We ran r2SCAN on RbAgF₆ (R3̄m) (under an applied pressure of 1.5 GPa) (remark: without LO-TO splitting) and found that its highest phonon wavenumber at q = 0 (without LO–TO splitting) is 638 cm^-1. When KTe (Pbam) is calculated with r2SCAN+D3(BJ), the average volume per atom is 34.7 Å³/atom. Measurements on KTe (P63/mmc) find a volume of 42.70 Å³/atom (diffraction).